Calculated properties

Nb2FePtSn2 in I-42d, -1.5% biaxial strain in the (100) plane
functional: PET-OMat-S (machine-learned potential)
lowest zone-centre optic mode frequency (negative when imaginary): 91.25 cm-1

potassium metagallate in Pna21
functional: PBEsol
lowest zone-centre optic mode frequency (negative when imaginary): 63.23 cm-1
mean electronic dielectric constant ε∞: 3.170
orientationally averaged refractive index in the long-wavelength limit: 1.780

CrB-type yttrium monosilicide, -1.5% (100) biaxial strain
functional: HSE06
lowest zone-centre optic mode frequency (negative when imaginary): 155.7 cm-1

BSeF in R3m
functional: PET-MAD-S 1.6+D3(BJ) (machine-learned potential)
lowest zone-centre optic mode frequency (negative when imaginary): 209.6 cm-1
lattice thermal conductivity (κxx + κyy + κzz)/3 at 300 K: 18.78 W/mK
basal-plane (⊥ c) lattice thermal conductivity at T = 300 K: 27.31 W/mK
lattice thermal conductivity in the c direction at 300 K: 1.729 W/mK
directionally averaged lattice thermal conductivity at 300 K without isotope scattering: 19.57 W/mK

Ge3SSe2 in C2/c
functional: PBEsol
lowest zone-centre optic mode frequency (negative when imaginary): -90.17 cm-1

AlGa2Y2N5 in R-3m, in the Y2Sc2AlN5 lattice
functional: r2SCAN
lowest zone-centre optic mode frequency (negative when imaginary): -231.2 cm-1

InPO2 in R-3m
functional: LDA
lowest zone-centre optic mode frequency (negative when imaginary): -251.8 cm-1

AlCsSe3 in Cc, +0.8% (001) biaxial strain
functional: HSE06
lowest zone-centre optic mode frequency (negative when imaginary): 20.54 cm-1

Sn4CdTe5 in I4/mmm
functional: PBEsol
lowest zone-centre optic mode frequency (negative when imaginary): 13.12 cm-1

kesterite-type ZnCu2GeTe4, under uniaxial strain of +2% in the [100] direction, other dimensions fixed
functional: SevenNet-l3i5 (machine-learned potential)
lowest zone-centre optic mode frequency (negative when imaginary): 52.05 cm-1

B2 cobalt aluminide, +1% (111) biaxial strain
functional: AM05
lowest zone-centre optic mode frequency (negative when imaginary): 330.0 cm-1

CoRuTa in P63/mmc, under uniaxial strain of +3% in the [0001] direction, other dimensions fixed
functional: PBEsol
lowest zone-centre optic mode frequency (negative when imaginary): 88.16 cm-1

Ga2ZnSeS3 in Cm
functional: PBEsol
lowest zone-centre optic mode frequency (negative when imaginary): 92.20 cm-1
mean electronic dielectric constant ε∞: 6.758
orientationally averaged refractive index in the long-wavelength limit: 2.600

2H-tantalum diselenide in P63/mmc, +3.38% [1-100]/[0001] shear strain
functional: rVV10
lowest zone-centre optic mode frequency (negative when imaginary): 14.64 cm-1

ZnMgNaBO3Br2 in R3
functional: SevenNet-l3i5 (machine-learned potential)
lowest zone-centre optic mode frequency (negative when imaginary): 35.19 cm-1

anticotunnite lithium oxide, +1.2% (001) biaxial strain
functional: PBEsol
lowest zone-centre optic mode frequency (negative when imaginary): 158.1 cm-1
mean electronic dielectric constant ε∞: 3.101
orientationally averaged refractive index in the long-wavelength limit: 1.761
lab value: unstrained Li2O (Fm-3m): electronic permittivity = 2.68 (infrared reflectivity); unstrained Li2O (cubic, Fm-3m): refractive index = 1.644 (at 589 nm, 298 K)